Computed values

DFT (r2SCAN) gives alpha-BaCu4S3(101) surface an E_vac − E_VBM of 4.29 eV. DFT (r2SCAN) gives Li2GeTeO6 (R3) a shear modulus of 39 GPa and a modulus of elasticity of 103 GPa. the RPA on the spins' coupling (on r²SCAN+U's orbitals) gives Sr3Fe2O5Br2 (I4/mmm) a RPA energy gain of ferromagnetic over antiparallel alignment of -263 meV per magnetic atom. hybrid DFT (HSE06) gives KBaBO3 (C2/m) a calculated smallest direct gap of 5.33 eV. DFT (r2SCAN) predicts that RuOs intermetallic (#187) has a density of 17.59 g/cm³, a signed distance to the hull of all other phases (positive above) of 1 meV atom⁻¹, a cohesive energy (E_coh) of 7.22 eV/atom and a Fermi-level density of states of 0.67 per eV per atom. Experimentally, MgTe (F-43m) has a band gap of 3.5 eV (quoted in the Experimental column of Table 1). hybrid DFT (HSE06) predicts that rock salt magnesium telluride has a calculated smallest direct gap of 3.10 eV. DFT (r2SCAN) gives LiH2AsO4 (Pna21) a shear modulus of 17 GPa and a modulus of elasticity of 43 GPa. r²SCAN+rVV10 predicts that Sr3Ga2O6 (strontium gallium oxide) (#139) has a volume per atom of 13.5 Å³ per atom. DFT (r2SCAN) gives the (11-20) surface of RbLiMoO4 (P63) a surface energy σ of 0.34 J/m2. hybrid DFT (HSE06) gives BGGS (BaGa2GeS6) (#1) a ΔE_f of -1.06 eV/atom. r²SCAN+rVV10 predicts that β-BaZn2As2 has a density of 6.13 g/cm³, a signed distance to the hull of all other phases (positive above) of 27 meV atom⁻¹, a cohesive energy (E_coh) of 3.16 eV/atom and a Fermi-level density of states of 0.01 per eV per atom. DFT (r2SCAN) predicts that FeNi4 intermetallic (#123) has a ΔE_f of -0.10 eV/atom. DFT (r2SCAN) gives the (101) surface of Ta2Si (I4/mcm) a work function φ of 3.98 eV. DFT (r2SCAN) predicts that KNa3Mg4F12 (potassium sodium magnesium fluoride) (#6) has a calculated energy gap of 7.78 eV. As measured, Fe0.75Rh0.25 (alloy) has a saturation moment per atom of 2.39 μB (0 K). DFT (r2SCAN) predicts that Fe3Rh intermetallic (#123) has a maximum local magnetic moment of 3.15 Bohr magnetons, a saturation magnetization of 2.23 T, a magnitude of the spin polarisation of the Fermi-level density of states of 39 % and an energetic preference for ferromagnetism over the lowest-lying alternative ordering of 99 meV per magnetic atom. DFT (r2SCAN) gives the (02-21) facet of Zr2MnFe3 intermetallic (#166) a surface energy σ of 2.32 J/m2. When Nb3B2 (P4/mbm) is measured, the work function is 3.3 eV (thermionic emission). DFT (r2SCAN) gives the (211) surface of Nb3B2 (P4/mbm) a work function φ of 3.88 eV. r²SCAN+rVV10 gives HoICl2 (C2/m) (remark: 4f moments left out) a net magnetic moment μ of 0.00 μB/atom. DFT (r2SCAN) gives the (111) facet of GdNiSi2 (gadolinium nickel silicide) (#63) a surface energy σ of 1.56 J/m2. r²SCAN+rVV10 gives C6H3O4N2Cl (#14) a calculated energy gap of 2.53 eV. DFT (r2SCAN) predicts that the (100) surface of YPt2Si (Pnma) has a work function φ of 2.84 eV. DFT (r2SCAN) predicts that CaRh intermetallic (#63) has a K_0 of 71 GPa. r²SCAN+rVV10 predicts that HfMoP (hafnium molybdenum phosphide) (#189) has a ΔE_f of -1.06 eV/atom. hybrid DFT (HSE06) predicts that Te2Se (P63mc) has a calculated energy gap of 0.80 eV.